Simulation summary

According to r2SCAN+rVV10, monoclinic Cu₂SnS₃ has an elongation ratio of the Wulff shape of 1.05, a flatness of the Wulff construction of 1.044, a percentage of total facet area from the dominant form in the equilibrium morphology of 31 %, a Wulff-shape surface energy Σγ_hkl A_hkl/ΣA_hkl of 0.54 J/m2, a formation energy E_f of 5 nm NPs of -0.339 eV/atom and an ECS sphericity of 0.92.

According to r²SCAN, the neutral N vacancy in HfZr₄N (hafnium zirconium nitride) (space group C2/c, #15) has an E_f(VX) for the most electronegative element X of 4.03 eV and a change in total supercell magnetisation on introducing a vacancy of 0.00 Bohr magnetons.

According to r2SCAN+rVV10, the Ti-Nb-Mo compound TiNbMo (space group Fmm2, #42) has a magnetic moment per atom of 0.00 Bohr magnetons per atom.

At the r2SCAN+U level, MgMnO₃ ilmenite shows a shear modulus of elasticity of 103 GPa and a Young's modulus E of 260 GPa.

At the r2SCAN+rVV10 level, Nb₃Te₄ (niobium telluride) (space group P6₃/m, #176) shows a mean atomic volume of 26.0 Å^3/atom. As measured, Nb3Te4 (P63/m) has a volume of 25.69 Å³/atom (diffraction).

At the HSE level, BiSc₃S₆ (bismuth scandium sulfide) (space group P2₁/m, #11) shows a ΔHf of -1.65 eV/atom.

At the r2SCAN+rVV10 level, PbTb2Te4 (space group Pnma) shows a mean atomic volume of 34.1 Å^3/atom.

According to HSE, Ag₂HgSiTeSe₃ (space group P1, #1) has a calculated direct gap Eg^dir of 1.58 eV.

According to GGA-PBEsol, the (001) surface plane of Ta₄MoC₄ (tantalum molybdenum carbide) (space group I4/m, #87) has a surface energy per unit area of 2.22 J/m2.

At the r2SCAN+U level, Ba₁₆Co₁₅SbO₄₈ (space group P1̄, #2) shows a ΔHf of -1.99 eV/atom.

At the r²SCAN level, the (100) surface plane of Hf₅ZrN₄ (hafnium zirconium nitride) (space group C2/m, #12) shows a surface energy per unit area of 1.76 J/m2.

According to B3LYP, Ba₈Sr₇Bi₈MgIn₈O₄₈ (space group P1, #1) has a calculated electronic band gap of 2.00 eV.